Compound, Symmetry, System, measured, Functional, Remark, Result
BeZn6S4Te3, Cm, "Cu replacing Zn (CuZn) (site 3 of 6), site fraction 1/12", -, r²SCAN+D4, doubtful, net magnetic moment of the simulation cell (spin only) 0.250 μ_B; largest on-site spin moment 0.073 μ_B
CaTlSCl, R3m, -, -, optB88-vdW, -, min. optical phonon freq. at Γ (imag. as negative) 62.98 cm⁻¹
geikielite (MgTiO3), R-3, -, band gap = 3.7 eV (298 K), optB86b-vdW, -, calculated largest E_g near the Fermi energy 3.603 eV; calculated occupied-unoccupied gap 3.603 eV
ordered Sn0.3125Ge0.25Si0.4375, Pm, -, -, r2SCAN meta-GGA, -, a-axis length 7.144 Å; b lattice parameter 4.117 Å; length of lattice vector c 13.64 Å
infinite-layer BaCuO2, -, "neutral Cu vacancy (VCu), supercell of 32 atoms", -, HSE06 hybrid DFT, -, D(E) averaged from about 0.4 eV below to about 0.4 eV above E_F 0.121 states/eV per atom
Co3Ni(0001) slab, P6_3/mmc, 7.9 Å thin film, -, r2SCAN meta-GGA, -, magnetic moment per atom 1.53 μB per atom
In10N2AsP5Sb2, Pm, -, -, GGA-PBEsol, -, ΔH_f 0.01 eV atom⁻¹
HfVO4(001) slab, P2_1/c, 9.7 Å thin film, -, vdW-DF, -, valence band maximum below the vacuum level 5.05 eV
Sr2Rh5Ge4, Fmmm, "Sb substituting for Ge, 1 in 12", -, HSE06 hybrid DFT, -, energy of substitution -0.20 eV
Rh(0001) slab, R-3m, 13.1 Å thin film, "bulk Rh (Fm-3m): band gap = 0 eV (a metal, no gap)", HSE06 hybrid DFT, -, calculated E_gap 0.00 eV
CsAsH, C2/m, "neutral H vacancy (VH), supercell of 54 atoms", -, DD-PBE0, doubtful, calculated largest E_g near the Fermi energy 1.283 eV; calculated occupied-unoccupied gap 1.283 eV
Sc2Zn(100) slab, I4/mmm, 9.8 Å thin film, -, DFT-LDA, doubtful: it includes the strain energy of another functional's geometry, surface energy γ 1.52 J/m2
Tb2Mo3Si4(010) slab, P2_1/c, 6.8 Å thin film, -, GGA-PBEsol, -, magnetic moment per atom 1.34 μB per atom
wurtz-stannite Cu2CdSiS4, -, "Bi replacing S (BiS) (site 1 of 3), site fraction 1/16", -, r2SCAN meta-GGA, -, net magnetic moment of the simulation cell (spin only) 1 μ_B; largest on-site spin moment 0.193 μ_B
SrIrNiSb2, -, "(100)-oriented film, film thickness ~11 Å, plane indexed on the ordered lattice", -, optB88-vdW, -, D(E) averaged from about 0.2 eV below to about 0.2 eV above E_F 0.657 states/eV per atom
MgSc3Pd2, -, "(110)-oriented film, about 12 Å thick, with zinc in place of the outermost magnesium", -, HSE06 hybrid DFT, -, calculated E_gap 0.00 eV
ordered Ge2.5Si1.5C3, Cm, "As replacing Si (AsSi) (site 3 of 3), site fraction 1/9", -, GFN1-xTB (tight binding), -, D(E) averaged from about 0.4 eV below to about 0.4 eV above E_F 0.151 states/eV per atom
BeZnSnGeP4, I-4, -, -, PET-OMAD-S (machine-learned potential), -, ΔH_f -0.21 eV atom⁻¹
Ga11GeSe6S6, P3, long dopant–dopant distance, -, MACE-MPA-0+D3(BJ) (machine-learned potential), -, energy of the pair relative to the two isolated defects -0.208 eV
SrAuP(11-20) slab, P-6m2, 8.6 Å thin film, -, v2-sregTM, -, valence band maximum below the vacuum level 3.56 eV
Fe16Al11ZnGe4, I4mm, -, -, r2SCAN meta-GGA, -, D(E) averaged from about 0.4 eV below to about 0.4 eV above E_F 0.809 states/eV per atom; spin polarization near the Fermi level -7.32 %; largest on-site spin moment 2.510 μ_B
BaZrAs2O8, C2/m, -, -, HISS, -, calculated largest E_g near the Fermi energy 6.949 eV; calculated occupied-unoccupied gap 6.949 eV
Mo5Ir4Rh, P4/mmm, "W substituting for Mo (site 2 of 3), 20% W", -, GGA-PBEsol, -, D(E) averaged from about 0.4 eV below to about 0.4 eV above E_F 0.603 states/eV per atom
CaNi2Cu4(101) slab, I4/mmm, 3.8 Å thin film, -, r2SCAN meta-GGA, -, calculated E_gap 0.00 eV
ordered In0.75Ga0.25As, P3m1, -, "In0.75Ga0.25As (alloy, F-43m): band gap = 0.57 eV (13 K, photoluminescence)", HSE06 hybrid DFT, -, calculated E_g (direct) 0.345 eV
YScAs(100) slab, P4/nmm, 6.1 Å thin film, -, r2SCAN meta-GGA, -, D(E) averaged from about 0.2 eV below to about 0.2 eV above E_F 1.185 states/eV per atom
LiRhSe2, P-3m1, -, -, MGGAC, -, median energy of optical excitations 3.064 eV
Ca4IrO6, R-3c, "Zr replacing Ca (ZrCa) (6-fold site), site fraction 1/16", -, LAK, -, net magnetic moment of the simulation cell (spin only) 2 μ_B; largest on-site spin moment 0.557 μ_B
Ta4CoSi, I422, -, -, MACE-MPA-0 (machine-learned potential), -, ΔH_f -0.45 eV atom⁻¹
ordered W0.75Mo0.25STe, Cm, "isolated sheet, 1 monolayer", -, HISS, -, EA 3.69 eV
TeSe(001) slab, P2_12_12_1, 5.6 Å thin film, -, AM05, -, valence band maximum below the vacuum level 4.51 eV
MnPt2Al, P4/mmm, -, -, HSE06 hybrid DFT, not the ground state, calculated E_gap 0.00 eV